First-principles data

Compound & Symmetry & Case & Theory & Remark & Result & lab value \\
\hline
Mg$_{3}$SeTe$_{2}$ & P-6m2 & - & PBEsol & - & E$_{f}$ -0.9 eV atom⁻¹ & - \\
CdS & P63mc & on the lattice of CdSe & PBE & - & bulk elastic modulus 27 GPa & unstrained CdS (hexagonal, P63mc): bulk modulus 59 GPa (293 K, polycrystal average from single-crystal data) \\
AgInI$_{2}$ & I4/mcm & +1% (110) biaxial strain & MACE-MPA-0 (machine-learned potential) & - & strain energy E$_{s}$ 0.701 meV/atom; mean in-plane stress σ$_{∥}$ (positive = tensile) 0.312 GPa & - \\
AuAgSn$_{2}$ & P3m1 & lattice parameters set to AuCuSn$_{2}$ values & r2SCAN & - & D(E) averaged from about 0.4 eV below to about 0.4 eV above E$_{F}$ 0.296 states/eV per atom & - \\
Hf$_{4}$CN$_{2}$ & Cmme & -1.6% (001) biaxial strain & SevenNet-0 (machine-learned potential) & - & volume 14 Å³ per atom & - \\
lithium tetrafluoroaluminate (LiAlF$_{4}$) & Cmmm & - & SevenNet-0+D3(BJ) (machine-learned potential) & - & E$_{f}$ -3.3 eV atom⁻¹ & - \\
ordered Mg$_{0.75}$Zn$_{0.25}$Te & Cmmm & under uniaxial strain of -1.5% in the [001] direction & r2SCAN & - & a-axis lattice constant 8.477 angstrom; b lattice parameter 11.71 angstrom; cell parameter along the c axis 4.146 angstrom; ρ$_{calc}$ 5.236 g/cm³; average nearest-neighbor distance 2.832 angstrom; shortest Te nearest-neighbour distance 2.700 angstrom & - \\
Au4InSb & F-43m & at 2 GPa & RPBE & - & calculated E$_{g}$ 0.0 eV & - \\
HgCd$_{7}$S$_{6}$Te$_{2}$ & P3m1 & -1% (0001) biaxial strain & PBEsol & - & a-axis lattice constant 4.196 angstrom; cell parameter along the c axis 28.07 angstrom; ρ$_{calc}$ 5.568 g/cm³; average nearest-neighbor distance 2.553 angstrom; shortest Cd nearest-neighbour distance 2.500 angstrom; distance from Cd to its farthest first-shell neighbor 2.815 angstrom & - \\
AgIn$_{2}$ & R3m & under uniaxial strain of +0.75% in the [11-20] direction & PBE & doubtful: the cells may differ in a second way, such as a distortion that only some of them made, so their differences needn't come from the stated change & D(E) averaged from about 0.2 eV below to about 0.2 eV above E$_{F}$ 0.388 states/eV per atom; strain energy E$_{s}$ -2.891 meV/atom; uniaxial normal stress (compression negative) 0.091 GPa & - \\
MgZn5O6 & C222 & +3% uniaxial strain along [001] & PBEsol & - & direction-averaged hole mass m$_{h}$ (harmonic mean) 0.504 mₑ; strain energy E$_{s}$ 1.919 meV/atom; uniaxial normal stress (compression negative) 1.884 GPa & - \\
NbMnP & Pnma & - & PBEsol & doubtful: it includes the strain energy of another functional's geometry & E$_{f}$ -0.9 eV atom⁻¹ & - \\
ordered W$_{0.75}$Mo$_{0.25}$S$_{2}$ & Imm2 & under uniaxial strain of -2% in the [100] direction & vdW-DF-cx & - & calculated lowest direct band-gap energy E$_{dir}$ 1.510 eV & W0.75Mo0.25S2 (alloy, P63/mmc): optical gap 1.9 eV (1 layer, reflectance contrast at room temperature) \\
Co$_{5}$NaO$_{3}$F$_{5}$ & Cm, no. 8 & - & SevenNet-0 (machine-learned potential) & not the ground state & bulk elastic modulus 77 GPa & - \\
In$_{3}$AlAs$_{3}$Bi & Amm2 & - & r²SCAN+D4 & - & volume 29 Å³ per atom & - \\
HfGe$_{2}$SiO$_{8}$ & Pm & +1.6% (001) biaxial strain & LDA & - & calculated E$_{g}$ 1.7 eV & - \\